Simulation summary

We ran MACE-MPA-0 (machine-learned potential) on stannite-type Cu₂FeSnSe₄ (-1.5% strain along the [110] axis, no transverse cell relaxation) and found that its E_strained − E_unstrained is 1.404 meV/atom and its σ_uniaxial (tensile > 0) is -1.288 GPa.
When cubic YVO₃ in Pm3̄m, No. 221 is calculated with PBEsol (remark: doubtful), the max. atomic spin moment ms is 0.371 μ_B. In the lab, YVO3 (distorted perovskite, below 71 K, Pnma) shows an ordered moment of 1.6 μB (for V, neutron scattering).
When GdYbAl2O6 in P-3m1 (at 10 GPa) is calculated with PBEsol (remark: 4f moments left out), the net magnetization is 0.70 Bohr magnetons per atom.
When monoclinic Fe₄CoNi in Pm, No. 6 ([100], [010] shear strain component = +6.75%) is calculated with MEAM (force field), the E_strained − E_unstrained is 9.668 meV/atom and the shear stress component is 3.899 GPa.
We ran r2SCAN on alpha-quartz SiO₂ in P3₂21, No. 154 (+0.5% equibiaxial strain in (0001)) (remark: doubtful: the differences between the cells may be largely numerical noise or rounding) and found that its hole effective mass mh* harmonically averaged over directions is 3.247 m₀.
When GaAlSb2 in P3m1 is calculated with PBEsol (remark: doubtful: the gap is so narrow that the bands may be inverted), the hole effective mass mh* harmonically averaged over directions is 0.085 m₀.
We ran PBEsol on TaIrCo2 in P4/mmm (at 15 GPa) and found that its average volume per atom is 12.1 A^3/atom.
When cubic KTaS₃ in Pm3̄m, No. 221 is calculated with revTPSS, the mean density of states in a window of roughly ±0.2 eV centred on EF is 0.335 states/eV per atom.
When rhombohedral LuOF in R3̄m, No. 166 is calculated with PBEsol, the E_f is -3.64 eV/atom.
When trigonal SrNbSbS₆ in P312, No. 149 is calculated with PBEsol, the average volume per atom is 24.8 A^3/atom.
When Sn2C5Si in P3m1 is calculated with PET-MAD-S 1.6 (machine-learned potential), the B0 is 155 GPa.
When L10 PtPd in P4/mmm (-1% biaxial strain in the (001) plane) is calculated with rVV10, the min. optical phonon freq. at Γ (imag. as negative) is 132.2 cm^-1.
We ran PET-OMat-S (machine-learned potential) on B2 CoFe in Pm-3m (-3.6% biaxial strain in the (001) plane, other dimensions held) and found that its min. optical phonon freq. at Γ (imag. as negative) is 269.9 cm^-1.
We ran LDA on Au3Cu in Pm-3m (+2% uniaxial strain along [001], other dimensions held) and found that its avg. Fermi velocity vF is 8.252 10⁵ m/s, its E_strained − E_unstrained is 3.967 meV/atom and its σ_uniaxial (tensile > 0) is 4.134 GPa.
When tetragonal CuGaI₄ in I4̄, No. 82 is calculated with PBE (remark: doubtful), the effective mass of electrons is 0.74 m₀.
When LiBiI4 in Imma (-0.5% biaxial strain in the (001) plane) is calculated with PBE (remark: doubtful), the hole effective mass mh* harmonically averaged over directions is 1.516 m₀.
We ran PBE+D3(BJ) on monoclinic Hf₃ZrS₈ in C2/m, No. 12 (uniaxial strain ∥ [001]: -0.8%) and found that its a-axis lattice constant is 13.06 Å, its unit-cell parameter b is 3.620 Å, its cell length c is 12.41 Å, its density is 5.673 g/cm3, its average distance from each atom to its closest neighbor is 2.537 Å and its shortest S–neighbor distance in the first coordination shell is 2.533 Å.
We ran MACE-MPA-0 (machine-learned potential) on hexagonal Sc₅CoSb₃ in P6₃/mcm, No. 193 and found that its min. optical phonon freq. at Γ (imag. as negative) is 28.20 cm^-1.
When B3 AlP is calculated with PBEsol, the average volume per atom is 20.5 A^3/atom.
When tetragonal ZrTaB₂ in P4/mmm, No. 123 is calculated with PBEsol, the E_f is -0.55 eV/atom.
When rhombohedral TiSiC₂ in R3m, No. 160 is calculated with PBE0, the calculated electronic band gap is 2.75 eV.
When MoZrS4 in Cmmm (at 2 GPa) is calculated with r2SCAN, the longest center-to-vertex distance in the Mo coordination polyhedron is 2.430 Å and the dilatation ΔV/V is -1.946 %.
When orthorhombic Ge₂Si₃ in Imm2, No. 44 (+1% strain along the [001] axis, no transverse cell relaxation) is calculated with r2SCAN, the calculated electronic band gap is 0.64 eV.
We ran PET-MAD-S 1.6 (machine-learned potential) on tetragonal Sr₂HfTiO₆ in P4/mmm, No. 123 (-0.8% equibiaxial strain in (001)) and found that its E_strained − E_unstrained is 2.165 meV/atom and its avg. in-plane stress (+ = tension) is -3.342 GPa.
When monoclinic Zn₃Al₂Ge₃N₈ in Pm, No. 6 (uniaxial strain ∥ [100]: -2.4%) is calculated with PBEsol, the a-axis lattice constant is 5.436 Å, the unit-cell parameter b is 3.207 Å, the cell length c is 10.45 Å, the density is 5.285 g/cm3, the average distance from each atom to its closest neighbor is 1.851 Å and the shortest Ge–neighbor distance in the first coordination shell is 1.763 Å.
We ran PET-OMat-S (machine-learned potential) on monoclinic CoNiO₂ in P2/m, No. 10 (remark: doubtful) and found that its average volume per atom is 9.6 A^3/atom.
When antifluorite Li2Te in Fm-3m is calculated with r2SCAN, the average volume per atom is 23.0 A^3/atom. When it is measured, the volume is 22.93 Å³/atom (diffraction).
When HfNbCN in P3m1 is calculated with r2SCAN, the E_f is -1.26 eV/atom.
We ran PBEsol on orthorhombic Na₆Cl₅I in Cmmm, No. 65 and found that its min. optical phonon freq. at Γ (imag. as negative) is 41.21 cm^-1.
We ran r2SCAN on cubic Cs₃AlF₆ in Fm3̄m, No. 225 and found that its average volume per atom is 19.9 A^3/atom. As measured, it has a volume of 20.26 Å³/atom (diffraction).
We ran LDA on orthorhombic Ag₂ClI in Amm2, No. 38 (remark: doubtful) and found that its mean density of states in a window of roughly ±0.2 eV centred on EF is 0.045 states/eV per atom.
We ran GW (G₀W₀@PBEsol) on zinc blende AlAs and found that its calculated Eg^dir is 2.930 eV. As measured, AlAs (F-43m) has a smallest direct gap of 3.13 eV.